Pb2LuTaO6 (space group I4/m, tetragonal) / HSE06 hybrid DFT / formation energy: -2.38 eV/atom
AgMgInTe3 (space group C2221) / HSE06 hybrid DFT / computed least direct gap: 1.64 eV / computed band gap with spin-orbit coupling: 1.38 eV
OsSi15C16 (space group Cm), (001) surface / r2SCAN meta-GGA / surface energy: 2.41 J/m2
AgSn3Te4 (space group R-3m) / r²SCAN+rVV10 / formation energy: -0.23 eV/atom
Nd2TeS2 (space group Pnma, orthorhombic) / r²SCAN+rVV10 / bulk modulus: 71 GPa
Na2Ni2B12O21 (space group C2/c, monoclinic) / r2SCAN meta-GGA / volume: 9.8 Å³/atom; vs experimental value: volume = 9.78 Å³/atom (diffraction)
Fe5Pt (space group Cmmm, orthorhombic), (101) face / r2SCAN meta-GGA / work function: 3.97 eV
AgMoO2(AsO4) (space group P2_12_12_1, orthorhombic) / r2SCAN meta-GGA / density: 5.05 g/cm³ / energy above competing phases: 0 meV/atom / cohesive energy: 4.62 eV/atom
Sc2In4O9 (space group P-3c1), (01-12) surface / r2SCAN meta-GGA / surface energy: 1.31 J/m2
Ba6MgHf(BO3)6 (space group R-3, rhombohedral) / BEEF-vdW / computed least direct gap: 4.70 eV
Al31ReO48 (space group R3) / r2SCAN meta-GGA / density: 4.32 g/cm³ / energy above competing phases: 45 meV/atom / cohesive energy: 6.40 eV/atom
LiCdVO4 (space group Cmcm) / r²SCAN+U / density: 4.53 g/cm³ / energy above competing phases: -10 meV/atom